Computed values

crystal, space group, case, functional, result
Ca18Ga18TeSe17S27, "P3m1, No. 156", -, vdW-DF-cx, total magnetic moment per atom 0.00 μB/atom
Hf2MnIr, "Fm-3m, No. 225", pH: 7, "a Pourbaix diagram (r2SCAN, with tabulated energies of ions and oxides)", "energy above the Pourbaix hull at pH = 7 and E = 1.23 V 6.74 eV atom⁻¹; mole fraction of constituent elements other than O and H leached or evolved as gas at 1.23 V, pH 7 0.00 %; volume of O-bearing solid corrosion products normalized to the volume of material consumed (pH 7, 1.23 V) 2.0"
AgCd2GaO4, "I-42m, No. 121", -, DFT-r2SCAN, ρ 6.53 g/cm^3; energy relative to the most stable decomposition products 81 meV atom⁻¹; crystal binding energy relative to isolated atoms 3.64 eV atom⁻¹
nickel orthotitanate, "Fd-3m, No. 227", -, DFT-r2SCAN, volume per atom 10.3 Å³ per atom
ordered HgSn0.5Si0.5As2(102) surface, "I-4, No. 82", -, r2SCAN+rVV10, surface formation energy 0.65 J/m^2
thenardite-type cadmium orthosilicate, -, -, r2SCAN+rVV10, total magnetic moment per atom 0.00 μB/atom
Zn7AlSn8As16, I-4, (101) surface, DFT-r2SCAN, surface formation energy 0.57 J/m^2
Ba8Y3BiSb4O24, Pm-3m, -, DFT-HSE06, computed Eg 4.30 eV